First-principles data

We ran GGA-PBE on TiMoC2 (space group R-3m) (uniaxially strained by +1.2% along [0001]) and found that its density of states within about 0.2 eV of the Fermi energy is 0.336 states/eV per atom, its Fermi-surface average of vF is 5.135 10⁵ m/s, its energy relative to the unstrained structure is 1.990 meV per atom and its longitudinal stress in uniaxial tension (+) or compression (−) is 5.452 GPa.
We ran SevenNet-l3i5 (machine-learned potential) on Zr2Au3In3 (space group Amm2) and found that its atomic volume is 20.5 Å³ per atom.
When Sn3Si7 (space group R3m) is calculated with HSE, the computed smallest direct gap is 0.684 eV.
When HfTaNi6 (space group P-6m2) (+2% (11-20) biaxial strain, out-of-plane dimension fixed) is calculated with MACE-MPA-0 (machine-learned potential), the energy relative to the unstrained structure is 13.99 meV per atom and the mean in-plane normal stress in the tension-positive convention is 8.499 GPa.
When CdCuCl4 (space group I-4) is calculated with GGA-PBE, the magnetization M is 0.16 Bohr magnetons per atom.
When a free-standing 2D crystal of AsI3 (both in-plane lattice constants changed by +1%) is calculated with HSE06@PBE, the computed band gap Eg is 2.92 eV.
When ScInN2 (space group P4/mmm) (+0.75% uniaxial strain along [001]) is calculated with GGA-PBE (remark: without LO-TO splitting), the highest-frequency Γ mode without LO–TO splitting is 479 cm⁻¹.
We ran DFT-LDA on fluorite-type TiH2 and found that its atomic volume is 6.8 Å³ per atom. As measured, it has a volume of 7.42 Å³/atom (diffraction).